First-principles data

## Cd2HgS3 (space group P3m1)
PBE+D3 results
theoretical widest band gap in the vicinity of the Fermi level: 0.393 eV
theoretical energy separation between the highest filled and lowest empty states: 0.393 eV

## tetragonal ordered Ga0.5Al0.5Sb (space group P-4m2, No. 115), In substituting for Ga, substitution level 1/8
DFT (LDA) results
theoretical widest band gap in the vicinity of the Fermi level: 0.375 eV
theoretical energy separation between the highest filled and lowest empty states: 0.375 eV

## Ga3Al3P5As (space group Pmm2), Si substituting for P (site 1 of 3), 1 in 10
HSE06+D3(BJ) results
theoretical widest band gap in the vicinity of the Fermi level: 1.493 eV
theoretical energy separation between the highest filled and lowest empty states: 0.000 eV

## monoclinic GeSi2N4 (space group P2_1/m, No. 11), neutral N vacancy defect (site 2 of 4), supercell of 28 atoms
PBE+D3(BJ) results
theoretical widest band gap in the vicinity of the Fermi level: 1.276 eV
theoretical energy separation between the highest filled and lowest empty states: 0.000 eV

## cubic ordered Mg0.25Zn0.75O (space group Pm-3m, No. 221), neutral O vacancy defect (next to 6 Zn), supercell of 32 atoms
HSE06@PBE results
theoretical widest band gap in the vicinity of the Fermi level: 2.490 eV
theoretical energy separation between the highest filled and lowest empty states: 2.490 eV
experiment: Mg0.25Zn0.75O (alloy, P63mc): band gap 3.83 eV (film, optical absorption)

## trigonal ordered MoS1.5Se0.5 (space group P3m1, No. 156), P substituting for Se, substitution level 1/4
PBE+D3(BJ) results
theoretical widest band gap in the vicinity of the Fermi level: 0.427 eV
theoretical energy separation between the highest filled and lowest empty states: 0.000 eV
experiment: MoS1.5Se0.5 (alloy, P63/mmc): optical gap 1.79 eV (1 layer, photoluminescence)

## beta-BiI (space group C2/m), Pb substituting for Bi (5-fold site), 1 in 12
PBE+D3 results
theoretical widest band gap in the vicinity of the Fermi level: 0.359 eV
theoretical energy separation between the highest filled and lowest empty states: 0.000 eV
experiment: undoped BiI (C2/m): band gap 0.09 eV (ARPES)

## Si3Ge5 (space group P-42m), under -1% of biaxial strain in the (001) plane
DFT-PBE results
theoretical widest band gap in the vicinity of the Fermi level: 0.257 eV
theoretical energy separation between the highest filled and lowest empty states: 0.257 eV

## spinel Na2MoO4, neutral Mo vacancy defect, supercell of 28 atoms
AM05 results
theoretical widest band gap in the vicinity of the Fermi level: 1.864 eV
theoretical energy separation between the highest filled and lowest empty states: 1.864 eV
experiment: undoped Na2MoO4 (Fd-3m): optical gap 4.57 eV (absorption edge from [F(R)hv]^2 plot, UV-Vis diffuse reflectance)

## trigonal ordered MoSe0.5Te1.5 (space group P3m1, No. 156)
optB88-vdW results
theoretical widest band gap in the vicinity of the Fermi level: 0.591 eV
theoretical energy separation between the highest filled and lowest empty states: 0.591 eV

## trigonal Al2BAs3 (space group P3m1, No. 156)
PBE+D3 results
theoretical widest band gap in the vicinity of the Fermi level: 0.264 eV
theoretical energy separation between the highest filled and lowest empty states: 0.264 eV

## monoclinic ordered Bi2Se1.5Te1.5 (space group Cm, No. 8), neutral Te vacancy defect (site 1 of 3), supercell of 30 atoms
rVV10 results
theoretical widest band gap in the vicinity of the Fermi level: 0.310 eV
theoretical energy separation between the highest filled and lowest empty states: 0.310 eV

## tetragonal RbCuTe (rubidium copper telluride) (space group P4/nmm, No. 129), Co substituting for Cu, +1% (001) epitaxial strain, dopant fraction 1/8
DFT-PBE results
remark: doubtful: the moment doesn't fit the electron count, so bands are partly filled on this k-mesh
theoretical widest band gap in the vicinity of the Fermi level: 0.269 eV
theoretical energy separation between the highest filled and lowest empty states: 0.000 eV

## hexagonal ordered W0.5Mo0.5SSe (space group P-6m2, No. 187), neutral antisite Se on the S sublattice, supercell of 24 atoms
PBE+D3(BJ) results
theoretical widest band gap in the vicinity of the Fermi level: 0.672 eV
theoretical energy separation between the highest filled and lowest empty states: 0.672 eV
experiment: W0.5Mo0.5SSe (alloy, P63/mmc): optical gap 1.74 eV (nanostructure, UV-Vis absorbance)

## trigonal ordered GaSe0.75S0.25 (space group P3m1, No. 156)
PBE+D3(BJ) results
theoretical widest band gap in the vicinity of the Fermi level: 0.903 eV
theoretical energy separation between the highest filled and lowest empty states: 0.903 eV

## trigonal B3As2Sb (space group P3m1, No. 156)
MS2 results
theoretical widest band gap in the vicinity of the Fermi level: 0.975 eV
theoretical energy separation between the highest filled and lowest empty states: 0.975 eV

## tetragonal MgGa2GeN4 (space group I-4, No. 82), neutral antisite Ge on the Ga sublattice (site 1 of 2), supercell of 40 atoms
DFT-PBEsol results
theoretical widest band gap in the vicinity of the Fermi level: 1.825 eV
theoretical energy separation between the highest filled and lowest empty states: 0.000 eV

## trigonal LiCaP (lithium calcium phosphide) (space group P31m, No. 157)
hybrid DFT (HSE06) results
theoretical widest band gap in the vicinity of the Fermi level: 2.180 eV
theoretical energy separation between the highest filled and lowest empty states: 2.180 eV

## ZrSiO4 (space group I41/amd), Cl substituting for O, 1 in 24
DFT-PBE results
theoretical widest band gap in the vicinity of the Fermi level: 4.231 eV
theoretical energy separation between the highest filled and lowest empty states: 0.000 eV
experiment: undoped ZrSiO4 (body-centred tetragonal, I41/amd): band gap 6.5 eV (approximate experimental value)

## orthorhombic ordered Ge1.5Si1.5N4 (space group Imm2, No. 44)
hybrid DFT (HSE06) results
theoretical widest band gap in the vicinity of the Fermi level: 3.348 eV
theoretical energy separation between the highest filled and lowest empty states: 3.348 eV

## rhombohedral GaS (gallium sulfide) (space group R-3m, No. 166), with +2.4% equibiaxial strain applied parallel to (0001)
DFT (r2SCAN) results
theoretical widest band gap in the vicinity of the Fermi level: 1.272 eV
theoretical energy separation between the highest filled and lowest empty states: 1.272 eV
experiment: GaS (3-layer polytype, R-3m): band gap 2.55 eV (film, room-temperature photoluminescence)

## monoclinic ordered Zr0.5Ti0.5S2 (space group P2_1/m, No. 11), neutral S vacancy defect (next to 1 Ti and 2 Zr), supercell of 24 atoms
DFT-PBEsol results
remark: doubtful: the moment doesn't fit the electron count, so bands are partly filled on this k-mesh
theoretical widest band gap in the vicinity of the Fermi level: 0.646 eV
theoretical energy separation between the highest filled and lowest empty states: 0.000 eV

## monoclinic ordered W0.5Mo0.5S0.25Se1.75 (space group Pm, No. 6), neutral Se vacancy defect (site 4 of 7), supercell of 24 atoms
r2SCAN+rVV10 results
theoretical widest band gap in the vicinity of the Fermi level: 0.575 eV
theoretical energy separation between the highest filled and lowest empty states: 0.575 eV

## triclinic ordered InTe0.5Se0.5 (space group P1, No. 1)
PBE0@PBE results
theoretical widest band gap in the vicinity of the Fermi level: 1.515 eV
theoretical energy separation between the highest filled and lowest empty states: 1.515 eV

## MgCo2O4 (space group Fd-3m), neutral Co vacancy, 28-atom cell
hybrid DFT (HSE06) results
theoretical widest band gap in the vicinity of the Fermi level: 1.049 eV
theoretical energy separation between the highest filled and lowest empty states: 0.492 eV
total magnetic moment per cell: 3 μ_B
largest atomic spin magnetic moment: 0.357 μ_B

## SnGe2SeTe2 (space group P3m1)
hybrid DFT (HSE06) results
theoretical widest band gap in the vicinity of the Fermi level: 0.556 eV
theoretical energy separation between the highest filled and lowest empty states: 0.556 eV

## orthorhombic ordered GaP0.25As0.75 (space group Pmm2, No. 25), neutral antisite As on the P sublattice, supercell of 32 atoms
PBE0@PBE results
theoretical widest band gap in the vicinity of the Fermi level: 2.231 eV
theoretical energy separation between the highest filled and lowest empty states: 2.231 eV
experiment: GaP0.25As0.75 (alloy, F-43m): band gap 1.72 eV (film, photoluminescence)

## spinel Mg2SiO4, neutral antisite Mg on the Si sublattice, supercell of 56 atoms
hybrid DFT (HSE06) results
theoretical widest band gap in the vicinity of the Fermi level: 6.252 eV
theoretical energy separation between the highest filled and lowest empty states: 0.000 eV
total magnetic moment per cell: 2 μ_B
largest atomic spin magnetic moment: 0.276 μ_B
experiment: undoped Mg2SiO4 (forsterite, Pnma): band gap 8.7 eV (300 K, normal-incidence specular reflectance)

## monoclinic ordered RbLiSe0.5S0.5 (space group P2_1/m, No. 11), neutral native Se interstitial, supercell of 24 atoms
HSE06@PBE results
theoretical widest band gap in the vicinity of the Fermi level: 3.381 eV
theoretical energy separation between the highest filled and lowest empty states: 3.381 eV

## R-phase BiFeO3
hybrid DFT (HSE06) results
theoretical widest band gap in the vicinity of the Fermi level: 3.332 eV
theoretical energy separation between the highest filled and lowest empty states: 3.332 eV
largest atomic spin magnetic moment: 4.127 μ_B
experiment: ordered moment 3.7 μB (perovskite, for Fe, neutron diffraction)

## SrCu2O2 (space group I41/amd)
HSEsol results
theoretical widest band gap in the vicinity of the Fermi level: 3.173 eV
theoretical energy separation between the highest filled and lowest empty states: 3.173 eV
experiment: band gap 3.3 eV (298 K)

## monoclinic ordered Na0.5Li0.5YO2 (space group P2_1, No. 4), neutral antisite Li on the Na sublattice, supercell of 32 atoms
PBE0@PBE results
theoretical widest band gap in the vicinity of the Fermi level: 6.731 eV
theoretical energy separation between the highest filled and lowest empty states: 6.731 eV